Crystal, Symmetry, Case, Theory, Remark, Result, expt.
BaRh2As, R-3m, -, SG4, -, formation energy -0.53 eV/atom, -
Sr4Zn2SbAsBi2, Cm, -, DFT-r2SCAN, -, atomic volume 32.5 Å³/atom, -
LuBiO2I2, P4mm, -, r2SCAN+D3(BJ), -, density ρ 7.845 g/cm³; avg. NN distance rNN 2.608 Å; unit-cell parameter a 3.910 Å; unit-cell edge length c 9.272 Å; mean distance between the lutetium site and the 4 closest atoms 2.217 Å, -
SrMg2As2, I4/mmm, -, DFT-PBEsol, doubtful, average ε∞ 11.12; directionally averaged long-wavelength refractive index 3.334, -
ScPt2In, Cmcm, -, HISS, -, atomic volume 17.3 Å³/atom, -
LaYCu2, P4/mmm, -, optPBE-vdW, -, D(E) averaged from about 0.2 eV below to about 0.2 eV above EF 0.861 states/eV per atom, -
RuTiAl, I4mm, -, HISS, -, magnetic moment 0.33 Bohr magnetons per atom, -
CaTiIr2, P4/mmm, -, DFT (LDA), -, formation energy -0.65 eV/atom, -
BP, P-6m2, -2% uniaxial strain along [1-100], rVV10, -, calculated energy gap 0.66 eV, unstrained BP (F-43m): band gap 2.0 eV (298 K)
LiLaRhSb, F-43m, -, DFT-PBEsol, -, Poisson's ratio νH in the Hill approximation 0.302; polycrystalline P-wave velocity 4.424 km s⁻¹; vt (polycrystal) 2.354 km s⁻¹; Debye temperature from elastic constants 291.5 K, -
BaAl2O4, Ama2, "+2% (001) biaxial strain, out-of-plane dimension fixed", DFT-r2SCAN, -, E(ε) − E(0) 8.528 meV/atom; mean in-plane normal stress in the tension-positive convention 4.381 GPa, -
orthorhombic OsB2, Pmmn, -, DFT-PBEsol, -, D(E) averaged from about 0.2 eV below to about 0.2 eV above EF 0.205 states/eV per atom; direction-averaged Drude plasma frequency 4.610 eV; ⟨ρλ⟩ (orientational average) 14.92 10⁻¹⁶ Ω m², -
SiO2, P6_322, -, Vashishta (force field), -, atomic volume 15.1 Å³/atom, SiO2 (P3121): volume 12.62 Å³/atom (diffraction)
Pb6CdSe7, I4/mmm, -, DFT-HSE06, -, calculated smallest valence-to-conduction band gap at the same k-point 0.955 eV, -
TiSnTeSSe2, P1, -, DFT-PBEsol, -, highest Γ-point phonon frequency of the simulation cell 414.4 cm^-1; mixing energy relative to TiSnS2Se2 and TiSnTe2Se2 in the C2 structure -0.353 meV/atom, -
Li2BaSbP, I4mm, -, PET-MAD-S 1.6 (machine-learned potential), -, single-crystal elastic constant C44 38.44 GPa; Poisson's ratio νH in the Hill approximation 0.159; polycrystalline P-wave velocity 4.409 km s⁻¹; vt (polycrystal) 2.807 km s⁻¹; Debye temperature from elastic constants 321.1 K, -
TaNbSSe3, P3m1, -, rVV10, -, atomic volume 22.3 Å³/atom, -
pyrochlore Lu2V2O7, Fd-3m, at 6 GPa, DFT-r2SCAN, -, magnetic moment 0.18 Bohr magnetons per atom, "Lu2V2O7 (Fd-3m): net moment 0.176 μB/atom (at 5 K, by magnetisation measurements, on a polycrystal)"
CsKO2Cl, Cm, -, DFT-HSE06, -, formation energy -1.12 eV/atom, -
Cr4N, Cmmm, -, MACE-MPA-0 (machine-learned potential), -, atomic volume 10.4 Å³/atom, -
tetragonal LaVO4, I4_1/amd, -, PET-OMAD-S (machine-learned potential), -, K0 60 GPa, "LaVO4 (I41/amd): bulk modulus 93 GPa (nanostructure, high-pressure XRD)"
HfZrPtSe6, P3m1, -, HSEsol, -, calculated smallest valence-to-conduction band gap at the same k-point 1.425 eV, -
In2Ga2PAs3, P3m1, uniaxially strained by +1.2% along [0001], r2SCAN+rVV10+SOC, doubtful: the gap is so narrow that the bands may be crossed or inverted, calculated smallest valence-to-conduction band gap at the same k-point 0.036 eV, -
AuGePSe, R3m, -, DFT-r2SCAN, -, D(E) averaged from about 0.2 eV below to about 0.2 eV above EF 0.144 states/eV per atom; average vF 4.258 10⁵ m/s, -
Mg6ZnGa, Pm-3, -, DFT (LDA), -, D(E) averaged from about 0.2 eV below to about 0.2 eV above EF 0.303 states/eV per atom, -
CrAl4, Im-3m, -, vdW-DF3-opt1, -, G_Hill 68.63 GPa; VRH Young's modulus 164.7 GPa; single-crystal elastic constant C11 195.8 GPa; single-crystal elastic constant C12 39.29 GPa; single-crystal elastic constant C44 62.88 GPa; highest Γ-point phonon frequency of the simulation cell 418.3 cm^-1, -
Mg2CdZnTe4, P-4m2, +1% equibiaxial strain in (110), DFT-PBEsol, -, E(ε) − E(0) 0.761 meV/atom; mean in-plane normal stress in the tension-positive convention 0.402 GPa, -
Sc2SbTe, R-3m, -, DFT-r2SCAN, -, ρλ figure of merit for basal-plane transport 16.19 10⁻¹⁶ Ω m²; (ρλ)_c 19.14 10⁻¹⁶ Ω m², -
Hf2AuAg3, P4mm, -, r2SCAN+rVV10, -, atomic volume 18.1 Å³/atom, -
MgCdZnS3, R3m, -, SevenNet-0 (machine-learned potential), -, single-crystal elastic constant C44 17.83 GPa; Poisson's ratio νH in the Hill approximation 0.342; polycrystalline P-wave velocity 4.843 km s⁻¹; vt (polycrystal) 2.374 km s⁻¹; Debye temperature from elastic constants 278.6 K, -
ScLaRu2Sn2, P4mm, -, DFT-r2SCAN, -, formation energy -0.58 eV/atom, -
Y2Co3RuP4, C222, -, DFT-r2SCAN, -, formation energy -1.04 eV/atom, -